When Ti$_2$Ga (P6$_3$/mmc) (7.5 GPa) is calculated with PBE, the cell volume per atom is 15.5 Å3/atom. Measurements on Ti2Ga (P63/mmc) at ambient pressure find a volume of 16.15 Å³/atom (diffraction).

When PtCu$_4$ (Immm) is calculated with EAM (force field) (remark: doubtful: it relaxed to a cell whose proportions differ from the given one's by over 8%), the min. optical phonon freq. at Γ (imag. as negative) is 65.27 1/cm.

When VNbO4 (I-4m2) (spins alternating (110) planes) is calculated with PBEsol, the largest atomic spin magnetic moment is 1.361 Bohr magnetons and the relative energy vs. FM start is 127.1 meV per V atom.

We ran LDA on SnGeC14 (P-4m2) and found that its calculated electronic band gap is 2.08 eV.

When HfZr3N4 (P-6m2) (-1.5% biaxial strain in the (0001) plane) is calculated with PET-OMat-S (machine-learned potential), the cell volume per atom is 11.8 Å3/atom.

When IrCoAl$_2$ (Fm$\bar{3}$m) is calculated with r2SCAN, the cell volume per atom is 12.5 Å3/atom.

We ran PET-OMat-S (machine-learned potential) on TaW$_3$C$_2$ (P6$_3$/mmc) (biaxially strained by -1.5% in the (10$\bar{1}$0) plane) and found that its strain energy per atom is 6.983 meV per atom and its mean in-plane stress σ$_∥$ (positive = tensile) is -6.024 GPa.

When MgZrH$_3$ (Cmcm) is calculated with PBEsol, the formation energy from the elements is -0.31 eV atom⁻¹.

When ordered FeCuIn$_{0.5}$Al$_{0.5}$ (P$\bar{6}$m2) (10 GPa) is calculated with PET-OMat-S (machine-learned potential), the cell volume per atom is 12.9 Å3/atom.

When TiWO$_5$ (Pm) (7.5 GPa) is calculated with r2SCAN0, the calculated minimum direct band gap is 3.421 eV.

We ran PET-OMat-S (machine-learned potential) on Mn$_3$SO$_6$ (R3) and found that its shear modulus (VRH average) is 58.22 GPa, its Hill-averaged Young's modulus is 152.2 GPa, its elastic tensor component C$_{11}$ is 264.4 GPa, its elastic tensor component C$_{12}$ is 129.7 GPa, its elastic tensor component C$_{13}$ is 70.55 GPa and its elastic tensor component C$_{33}$ is 167.5 GPa.

When VCo2Ge (Fm-3m) is calculated with PBEsol, the cell volume per atom is 11.5 Å3/atom.